Simulation summary

Cr₃N₂ (space group R3̄m); PBEsol; single-crystal elastic constant C33 763.2 GPa; single-crystal elastic constant C44 160.4 GPa; Hill-averaged Poisson ratio 0.257; speed of sound (longitudinal, polycrystalline) 9.171 km s⁻¹; polycrystalline transverse sound velocity 5.245 km s⁻¹; elastic Debye temperature θD 847.6 K
Ag₂HgSnSTe₃ (space group Cm), at 4 gigapascals; r2SCAN; volume 28.5 A^3/atom
In₅AlAs₆ (space group P3m1); PBEsol; lowest zone-centre optic mode frequency (negative when imaginary) 27.93 cm-1
wurtzite magnesium selenide; r2SCAN; lattice parameter a 4.222 angstrom; cell parameter along the c axis 6.813 angstrom; density 3.260 g/cm3; average distance from each atom to its closest neighbor 2.574 angstrom; minimum pair distance r_min around Mg sites 2.574 angstrom [experiment: a = 4.145, c = 6.723 Å (hexagonal); MgSe (halite type, Fm-3m): density 4.27 g/cm³]
Ca₂HfSnO₆ (space group C2/m), in the Sr₂HfSnO₆ lattice; PBEsol; computed band gap Eg 3.63 eV
ordered Cs₁.₅K₀.₅Se (space group P4̄m2), in the Cs₃KS₂ lattice; r2SCAN; average distance from each atom to its closest neighbor 3.452 angstrom; average Se-site bond length (8 nearest neighbors) 3.470 angstrom
Ca₂CoO₃ (space group Immm); HSE06; GH 79.28 GPa; Young's modulus (Voigt–Reuss–Hill average) 197.6 GPa; maximum local spin moment 0.934 μB; Hill-averaged Poisson ratio 0.246; speed of sound (longitudinal, polycrystalline) 7.473 km s⁻¹; polycrystalline transverse sound velocity 4.335 km s⁻¹
ordered Al₀.₅In₀.₅SiS₃ (space group Cm), under uniaxial strain of +2.4% in the [100] direction; HISS; computed band gap Eg 2.26 eV
β-cristobalite SiO2 (space group I-42d); evGW@r2SCAN; computed minimum direct band gap 10.14 eV [experiment: SiO2 (P42/mnm): optical gap 8.75 eV (single crystal, 290 K, optical absorption threshold)]
RbAcSeTe (space group R3m); PET-OMat-S (machine-learned potential); lowest zone-centre optic mode frequency (negative when imaginary) 54.29 cm-1
aluminium niobate (AlNbO₄) (space group Cmmm); TM; harmonic mean of the directional hole effective masses 1.644 m0
ordered Zn₀.₅Cd₀.₅SnP₁.₅As₀.₅ (space group P1), biaxial ε∥ = +2%, (001) plane; DD-r2SCANH; computed band gap Eg 0.99 eV
Sc₃RhNi₂ (space group P4/mmm); vdW-DF3-opt2; volume 15.7 A^3/atom
ordered Cd₀.₅Mg₀.₅Se₀.₂₅Te₀.₇₅ (space group R3m); r2SCAN; lowest zone-centre optic mode frequency (negative when imaginary) 27.39 cm-1; average κL at room temperature 5.280 W/m-K; κL perpendicular to c at room temperature 5.891 W/m-K; lattice thermal conductivity (κxx + κyy + κzz)/3 at room temperature with one isotope per element 5.422 W/m-K
Sr2LuAsO6 (space group C2/m); MS0; heat of formation -2.80 eV atom⁻¹
CdZn₂S₂Se (space group Imm2); PBEsol (remark: doubtful); ε∞ (isotropic average) 6.715; n∞ (orientational average) 2.591
Co₄NiPtGa₆ (space group I4/mmm), at 15 gigapascals; PET-OMat-S (machine-learned potential) (remark: without LO-TO splitting); highest Γ-point phonon frequency 315 cm-1
Mg₂CdSn₂Te₅ (space group R3m); HISS; computed band gap Eg 0.67 eV
Hg₃Zn₄Te₇ (space group I4̄m2); LDA; heat of formation -0.27 eV atom⁻¹
Li₇O₂I₃ (space group I4/mmm); PET-OMat-S (machine-learned potential); GH 11.17 GPa; Young's modulus (Voigt–Reuss–Hill average) 28.09 GPa; single-crystal elastic constant C11 50.64 GPa; single-crystal elastic constant C12 18.50 GPa; single-crystal elastic constant C13 7.60 GPa; single-crystal elastic constant C33 22.83 GPa
In₆N₃S₂O (space group C2/m); PBEsol (remark: without LO-TO splitting); highest Γ-point phonon frequency 346 cm-1
NaAlS₂ (space group R3̄m); PBEsol; me* 0.22 m0
PdAuAgCu (space group P4mm); HSE06; lowest zone-centre optic mode frequency (negative when imaginary) 80.63 cm-1
Hf₂Zr₂As (space group P3̄m1); rMS-RPBEl; electronic DOS in a window of about ±0.2 eV centered on the Fermi energy 0.825 states/eV per atom
magnesium boron nitride (Mg₃BN₃) (space group P4/mmm); LDA (remark: doubtful: the gap is so narrow that the bands may be inverted); me* 0.27 m0
Cr₄Ru (space group I4/m), biaxial ε∥ = +1%, (001) plane; MS-PBEl; volume 11.9 A^3/atom
Nb₂B (space group R3m); MACE-MPA-0 (machine-learned potential); heat of formation -0.31 eV atom⁻¹
Ca₃GeS₄ (space group Pmm2); PET-OMat-S (machine-learned potential); heat of formation -1.66 eV atom⁻¹
Zr2VB4 (space group Immm), +1.2% biaxial strain in the (001) plane; PBEsol; volume 10.9 A^3/atom
RbCeS2 (space group R-3m), +2.4% uniaxial strain along [1-100], other dimensions held; PBEsol; total magnetic moment per atom 0.25 μB per atom
Hg₂SnPbAs₄ (space group I4̄2m); r2SCAN+SOC; volume 29.1 A^3/atom
vanadium disulfide (VS₂) (space group R3̄m), biaxial ε∥ = +1.6%, (0001) plane; LDA; total magnetic moment per atom 0.00 μB per atom